Computed values

Q: What does DFT-r2SCAN give for Sc3GeN2 [P2_1/m, #11] (non-spin-polarized)?
A: The cell volume per atom is 15.1 Å³ per atom.

Task: estimate the DFT-r2SCAN result for AgCuHgSiSe4 [I-4, #82].
Answer: cell volume per atom 24.1 Å³ per atom

Q: What does DFT-r2SCAN give for ZrNiGa [P-62m, #189]?
A: The cell volume per atom is 15.5 Å³ per atom.

Q: What does DFT-r2SCAN give for Mg7Tl2 [P-31m, #162]?
A: The cell volume per atom is 23.3 Å³ per atom.

Task: estimate the DFT-HSE06 result for MgHg7O8 [P3m1, #156].
Answer: cell volume per atom 16.8 Å³ per atom

Task: estimate the r2SCAN+rVV10 result for InNb3O9 [P2_1/c, #14].
Answer: cell volume per atom 12.8 Å³ per atom

Task: estimate the r2SCAN+rVV10 result for MgHgTe2 [R3m, #160].
Answer: cell volume per atom 34.0 Å³ per atom

Task: estimate the DFT-r2SCAN result for Sc3NbPd12 [Im-3m].
Answer: cell volume per atom 15.5 Å³ per atom

Q: What does r2SCAN+rVV10 give for CaCe(PO4)2 [I-4m2]?
A: The cell volume per atom is 12.2 Å³ per atom.

Q: What does DFT-r2SCAN give for VNi5Cu2 [I4/mmm, #139]?
A: The cell volume per atom is 10.9 Å³ per atom.

Q: What does DFT-r2SCAN give for hexagonal molybdenum monophosphide?
A: The cell volume per atom is 14.4 Å³ per atom.
Experimentally, MoP (P-6m2) has a volume of 14.35 Å³/atom (diffraction).

Q: What does r2SCAN+rVV10 give for Tb5S7 [C2/m, #12]?
A: The cell volume per atom is 22.8 Å³ per atom.

Task: estimate the DFT-HSE06 result for Sr2CdP2 [Cmc21].
Answer: cell volume per atom 27.1 Å³ per atom

Task: estimate the DFT-r2SCAN result for TaW7 [P4/mmm, #123].
Answer: cell volume per atom 16.2 Å³ per atom

Task: estimate the r2SCAN+rVV10 result for Pb2BiTe2Se2 [C2/m, #12].
Answer: cell volume per atom 31.8 Å³ per atom

Task: estimate the DFT-r2SCAN result for SrPrCuGaO5 [Cc, #9].
Answer: cell volume per atom 13.5 Å³ per atom

Task: estimate the vdW-DF3-opt2 result for La4Ir2I3 [R-3m, #166].
Answer: cell volume per atom 32.5 Å³ per atom

Q: What does r2SCAN+rVV10 give for SrCu3Se3 [R-3, #148]?
A: The cell volume per atom is 21.3 Å³ per atom.

Q: What does r2SCAN+rVV10 give for Ag2InGaSe4 [I-4, #82]?
A: The cell volume per atom is 26.0 Å³ per atom.

Task: estimate the DFT-r2SCAN result for Na2Bi4O7 [C2/c, #15].
Answer: cell volume per atom 19.2 Å³ per atom

Task: estimate the DFT-r2SCAN result for D1a WNi4.
Answer: cell volume per atom 11.3 Å³ per atom
Experiment gives WNi4 (I4/m) a volume of 11.67 Å³/atom (diffraction).

Q: What does DFT-r2SCAN give for KNaMg2Si4O10F2 [C2/m]?
A: The cell volume per atom is 12.1 Å³ per atom.
Experimentally, KNaMg2Si4O10F2 (C2/m) has a volume of 12.02 Å³/atom (diffraction).

Q: What does r2SCAN+rVV10 give for RbRhBi3 [I4mm, #107]?
A: The cell volume per atom is 29.4 Å³ per atom.

Q: What does DFT-r2SCAN give for Mg2Ni2Sn [P4/mbm, #127]?
A: The cell volume per atom is 16.5 Å³ per atom.

Task: estimate the r2SCAN+rVV10 result for La2O2(SO4) [C2/c].
Answer: cell volume per atom 13.6 Å³ per atom

Task: estimate the r2SCAN+U result for CaLaFeSbO6 [P21].
Answer: cell volume per atom 12.7 Å³ per atom

Q: What does HSE06+D3 give for GeSbSe [Pnna, #52]?
A: The cell volume per atom is 27.7 Å³ per atom.

Q: What does DFT-r2SCAN give for TbBS3 [Pna21]?
A: The cell volume per atom is 19.3 Å³ per atom.
In the lab, it shows a volume of 19.09 Å³/atom (298 K, diffraction).

Task: estimate the DFT-r2SCAN result for Sc5Ge2 [C2/c, #15].
Answer: cell volume per atom 21.8 Å³ per atom

Task: estimate the r2SCAN+rVV10 result for InGaAsP [I2_12_12_1, #24].
Answer: cell volume per atom 23.8 Å³ per atom

Task: estimate the DFT-PBEsol result for sudburyite (PdSb) [P63/mmc].
Answer: cell volume per atom 20.2 Å³ per atom
As measured, it has a volume of 20.10 Å³/atom (diffraction).

Task: estimate the DFT-r2SCAN result for anti-bixbyite trimagnesium dinitride.
Answer: cell volume per atom 12.2 Å³ per atom